Simulation summary

formula  space group  experiment  theory  remark  cell volume per atom [A^3/atom]
RbCaCO<sub>3</sub>F  P-6m2  RbCaCO3F (P-62m): volume 15.51 Å³/atom (293 K, diffraction)  GGA-PBEsol  -  15
Ti<sub>3</sub>CrCuTe<sub>8</sub>  R3m  -  HSE06 hybrid DFT  -  27
MoMnCo<sub>6</sub>  Amm2  -  GGA-PBEsol  doubtful: the cells may be in different spin or electronic states, so their differences needn't come from the stated change  11
La<sub>5</sub>CS<sub>4</sub>  I4/m  -  r2SCAN meta-GGA  -  25
Ru<sub>2</sub>RhAl<sub>3</sub>  P4/mmm  -  GGA-PBEsol  -  13
Al4Si4TeSe3  Pm  -  rev-vdW-DF2  -  25
FePd<sub>2</sub>Ni<sub>5</sub>  I4/mmm  -  EAM (force field)  -  12
Cs₂LaRuO₆  I4/mmm  -  N12  -  16
PbSn2HgSe4  P2/m  -  r2SCAN meta-GGA  -  27
Li<sub>6</sub>TaNb<sub>4</sub>VCo<sub>6</sub>Al<sub>6</sub>  P1  -  SG4  -  13
TiNbTe  P4/nmm  -  rev-vdW-DF2  -  21
CaMoO<sub>4</sub>  I4<sub>1</sub>/amd  CaMoO4 (I41/a): volume 12.98 Å³/atom (diffraction)  r2SCAN meta-GGA  -  15
Ni<sub>2</sub>CuAl<sub>3</sub>  P4/mmm  -  SevenNet-l3i5 (machine-learned potential)  -  12
PdCu<sub>3</sub>Au  Cm  -  GGA-PBEsol  -  13
Sc<sub>2</sub>Co<sub>3</sub>Ge  P6<sub>3</sub>/mmc  -  SevenNet-0 (machine-learned potential)  -  14
Sc4FeGa  C2/c  -  GGA-PBEsol  -  20
Tl4ZrTe4  C2/m  -  HSE06 hybrid DFT  -  36
Cd<sub>4</sub>HgSeTe<sub>4</sub>  Imm2  -  PET-MAD-S 1.6+D3(BJ) (machine-learned potential)  -  33
Sr4Ir2CoPt  Pm  -  SevenNet-l3i5 (machine-learned potential)  -  33
Sc10Ag8TlCd  I4/mmm  -  GGA-PBEsol  -  20
MoNi3Ga2  P4/mmm  -  MACE-MPA-0 (machine-learned potential)  -  13
ordered Zn<sub>0.75</sub>Hg<sub>0.25</sub>S  P6<sub>3</sub>mc  -  GGA-PBEsol  -  21
CoPd5  Cmmm  -  MEAM (force field)  -  14
Sc2Co3Ga  P63/mmc  -  HISS  doubtful: it relaxed to a cell whose proportions differ from the given one's by over 8%  14
BaSrCa<sub>4</sub>O<sub>6</sub>  C2/m  -  rigid-ion Morse (force field)  -  15
In<sub>2</sub>Se<sub>5</sub>  Cc  -  rev-vdW-DF2  -  28
TiCu5Ag3  Imm2  -  PET-OMat-S (machine-learned potential)  -  14
Ge<sub>3</sub>Si<sub>2</sub>C  P3m1  -  GGA-PBEsol  -  18
ordered NbSe<sub>0.25</sub>S<sub>1.75</sub>  P3m1  -  rVV10  -  20
Mg<sub>4</sub>RhAu<sub>2</sub>Ag  R-3m  -  r2SCAN meta-GGA  -  17
V<sub>3</sub>Mo<sub>2</sub>Ru  Cmmm  -  PET-MAD-S 1.6 (machine-learned potential)  -  14
Cd<sub>2</sub>ZnSSe<sub>2</sub>  P3m1  -  PET-OMat-S (machine-learned potential)  -  26